Computed values

HSE06 hybrid DFT run on ordered ZnSe₀.₅S₀.₅ in P-4m2, No. 115 finished: calculated smallest direct band-gap energy Eg,dir = 2.82 eV
HSE06 hybrid DFT run on CuP₂ (copper diphosphide) in P2₁/c, No. 14 finished: calculated smallest direct band-gap energy Eg,dir = 1.55 eV
r2SCAN+rVV10 run on Al1 P1 Se1 Zn1 in Pmn2₁, No. 31 finished: calculated smallest direct band-gap energy Eg,dir = 2.37 eV
HSE06 hybrid DFT run on Li2HgSiO4 in I-42m finished: calculated smallest direct band-gap energy Eg,dir = 3.79 eV
HSE06 hybrid DFT run on Sb2(SeO3)3 in P21/c finished: calculated smallest direct band-gap energy Eg,dir = 4.55 eV, calculated band gap in the presence of spin-orbit coupling = 4.51 eV, crystallographic density Dx = 4.14 g/cm³, decomposition energy (negative if stable) = 15 meV/atom
HSE06+D3 run on Cu2 Hg1 S2 Sn1 Te2 in C2, No. 5 finished: calculated smallest direct band-gap energy Eg,dir = 0.74 eV, calculated band gap in the presence of spin-orbit coupling = 0.64 eV, crystallographic density Dx = 6.50 g/cm³, decomposition energy (negative if stable) = 32 meV/atom
HSE06 hybrid DFT run on delafossite AgInO2 in R-3m finished: calculated smallest direct band-gap energy Eg,dir = 2.53 eV; vs experiment: smallest direct gap = 3.0 eV (3-layer polytype, powder, diffuse reflectance)
HSE06 hybrid DFT run on O1 P1 Y1 Zn1 in R-3m, No. 166 finished: calculated smallest direct band-gap energy Eg,dir = 2.09 eV, calculated band gap in the presence of spin-orbit coupling = 2.02 eV
HSE06 hybrid DFT run on Gd1 I1 Te1 in Pmmn, No. 59 finished: calculated smallest direct band-gap energy Eg,dir = 2.27 eV, calculated band gap in the presence of spin-orbit coupling = 1.98 eV
HSE06 hybrid DFT run on RaZn(CO3)2 in R-3 finished: calculated smallest direct band-gap energy Eg,dir = 5.30 eV, calculated band gap in the presence of spin-orbit coupling = 5.22 eV
r2SCAN meta-GGA run on CuAlO₂ (copper aluminum oxide) in R-3m, No. 166 finished: calculated smallest direct band-gap energy Eg,dir = 1.42 eV
r2SCANh run on CuBS2 in I-42d finished: calculated smallest direct band-gap energy Eg,dir = 2.60 eV, crystallographic density Dx = 4.09 g/cm³, decomposition energy (negative if stable) = -47 meV/atom; vs experiment: optical gap = 3.61 eV (at an unstated temperature, by diffuse reflectance, on a powder)